crystal	symmetry	system	functional	remark	result	experimental value
NbRu	#59	-	GGA-PBEsol	-	density of states N(E) averaged over approximately E_F ± 0.4 eV 1.208 states/eV per atom; polarization-averaged intraband plasma energy 6.234 eV; direction-averaged resistivity scaling figure of merit (ρ_0λ) 5.776 10⁻¹⁶ Ω m²	-
TiNbSiGe	#25	-	PET-MAD-S 1.6 (machine-learned potential)	doubtful: it relaxed to a cell whose proportions differ from the given one's by over 8%	G_Hill 58.12 GPa; E_VRH 153.2 GPa; Poisson's ratio from the Hill-averaged bulk and shear moduli 0.318; polycrystalline longitudinal elastic wave velocity v_l 5.911 km s⁻¹; polycrystalline transverse sound velocity 3.053 km s⁻¹; Debye temperature from elastic constants 403.2 K	-
Pb3SnO6	R-3	+1% uniaxial strain along [11-20]	LDA	-	strain energy E_s 0.636 meV atom⁻¹; uniaxial normal stress (compression negative) 1.475 GPa	-
Zn3S2Se	#119	-	r²SCAN0	-	computed bandgap 3.95 eV	-
BaSrSb2O4Cl2	#38	-	HSE	-	computed bandgap 4.05 eV	-
CrSiTe3	#148	+0.8% [1-100] uniaxial strain	LDA	-	magnetic moment 0.60 μB per atom	unstrained CrSiTe3 (layered van der Waals honeycomb, R-3): saturation moment per atom = 0.6 μB (single crystal, 2 K, isothermal magnetization)
ZrTi2C	Cmmm	-	r²SCAN+rVV10+SOC	-	density of states N(E) averaged over approximately E_F ± 0.2 eV 0.773 states/eV per atom; mean Fermi speed 3.032 10⁵ m/s	-
RbAlC2O6	#148	-	GGA-PBEsol	-	G_Hill 35.04 GPa; E_VRH 89.06 GPa; elastic constant C11 180.8 GPa; elastic constant C12 32.56 GPa; elastic constant C13 39.38 GPa	-
Cs2AgRhF6	Fm-3m	-	PBE0	-	computed bandgap 4.33 eV	-
ordered Hg0.2Zn0.8Te	#160	pressurized to 2 GPa	Stillinger-Weber (force field)	without LO-TO splitting	maximum zone-center phonon frequency (no LO-TO splitting) 285 cm⁻¹	-
K2InGaH4	Amm2	-	r²SCAN	without LO-TO splitting	maximum zone-center phonon frequency (no LO-TO splitting) 1622 cm⁻¹	-
CoCuAg8	#65	-	HSE	not the ground state	density of states N(E) averaged over approximately E_F ± 0.2 eV 0.235 states/eV per atom; spin polarisation in the vicinity of the Fermi level 1.03 %; largest atomic spin magnetic moment 2.072 μB	-